Calculated properties

vdW-DF-cx run on AlGaSc (space group P4/nmm) finished: DOS near E_F (about ±0.2 eV) = 0.652 states/eV per atom
mBJ run on BeS6Zn5 (space group P3m1) finished: computed E_g = 3.97 eV
r2SCAN meta-GGA run on Al3PdSr (space group I4mm), shear strain of +3.38% between the [001] and [110] directions finished: mean NN distance = 2.679 Å, shortest bond length from Al to its first coordination sphere = 2.531 Å, maximum distance from Al to its first-shell neighbors = 3.111 Å
PET-OMAD-S (machine-learned potential) run on ordered Sn0.25Ge0.75S0.5Se0.5 (space group R3m) (remark: without LO-TO splitting) finished: highest Γ-point phonon frequency = 250 cm⁻¹
r2SCAN meta-GGA run on AuBa2Mg (space group Amm2) finished: electron-phonon coupling parameter = 0.462, mean free path l_e of conduction electrons at 300 K = 3.999 nm
r2SCAN meta-GGA run on Ti2GaS (space group R3m) finished: enthalpy of formation = -0.93 eV/atom
DFT (PBEsol) run on ScMnNi4 (space group F-43m) finished: total magnetic moment per atom = 0.88 μB/atom
MACE-MPA-0 (machine-learned potential) run on AuCuO2 (space group R-3m) (remark: without LO-TO splitting) finished: highest Γ-point phonon frequency = 552 cm⁻¹
r2SCAN meta-GGA run on AsRbTe2 (space group R3m) finished: mass density = 5.063 g/cm3, mean NN distance = 3.118 Å, a-axis length = 4.297 Å, c-axis length = 25.58 Å, mean distance d_avg of the 6 nearest atoms from the Rb site = 3.659 Å
r2SCAN+SOC run on ScY2 (space group Cmcm) finished: cell volume per atom = 30.4 Å³/atom
DFT (PBEsol) run on BaBiMg2Sb (space group P3m1) finished: hole conductivity effective mass (directional harmonic mean) = 0.181 m_0, G_VRH = 24.20 GPa, E_Hill = 59.75 GPa, elastic stiffness coefficient c11 = 70.81 GPa, elastic stiffness coefficient c12 = 22.05 GPa
SCAN+rVV10 run on Cs2F6RbRh (space group R-3) (remark: doubtful) finished: enthalpy of formation = -2.71 eV/atom
DFT (PBEsol) run on C4Nb2TaTi (space group Pmm2) finished: incompressibility = 314 GPa
r2SCAN meta-GGA run on ordered ZrTa0.5Nb0.5Ge (space group Immm), biaxial ε_∥ = +1.5%, (001) plane finished: cell volume per atom = 19.0 Å³/atom
MACE-MPA-0 (machine-learned potential) run on Al4N3P (space group P3m1) finished: cell volume per atom = 12.8 Å³/atom
r2SCAN meta-GGA run on AgAuSn (space group I4mm) finished: DOS near E_F (about ±0.2 eV) = 0.281 states/eV per atom, mean magnitude of the group velocity on the Fermi surface = 10.88 10⁵ m/s, isotropically averaged Drude plasma energy = 6.998 eV, ab-plane unscreened plasma frequency = 7.515 eV, c-axis unscreened plasma energy = 5.827 eV, (ρλ)_avg over directions = 12.06 10⁻¹⁶ Ω m²
r2SCAN meta-GGA run on Hf2S (space group P63/mmc) finished: a-axis length = 3.382 Å, c-axis length = 11.74 Å, mass density = 11.11 g/cm3, mean NN distance = 2.627 Å, shortest bond length from S to its first coordination sphere = 2.627 Å, maximum distance from S to its first-shell neighbors = 2.627 Å; vs experiment: a = 3.377, c = 11.851 Å (powder, X-ray diffraction), density 11 g/cm³ (x-ray)
HSE06+BSE run on ZnI2 (space group P-3m1) finished: binding energy of the lowest zero-momentum exciton = 0.493 eV, n(589 nm) with excitonic effects = 2.551
r2SCAN+D3(BJ) run on ordered Zr0.25Ti0.75Si (space group Cm), +2% strain applied along the [100] axis finished: cell volume per atom = 15.4 Å³/atom
r2SCAN meta-GGA run on PbSnSSe (space group R-3m), -2% biaxial strain in the (0001) plane finished: softest optical mode frequency at q = 0 (negative if unstable) = -41.78 cm⁻¹
r2SCAN meta-GGA run on ordered RbAu3Se1.5S0.5 (space group Cm) finished: incompressibility = 14 GPa
GW (G0W0 from r2SCAN) run on ordered LiTlS0.5Te1.5 (space group C2), biaxial ε_∥ = -0.5%, (001) plane finished: computed minimum direct energy gap = 1.540 eV
r2SCAN meta-GGA run on Ni2Ta2Y (space group I4/mmm) finished: softest optical mode frequency at q = 0 (negative if unstable) = 42.95 cm⁻¹
DFT (PBEsol) run on InLaSSe (space group Pm) (remark: doubtful: the gap is so narrow that the bands may be crossed or inverted) finished: computed E_g = 0.04 eV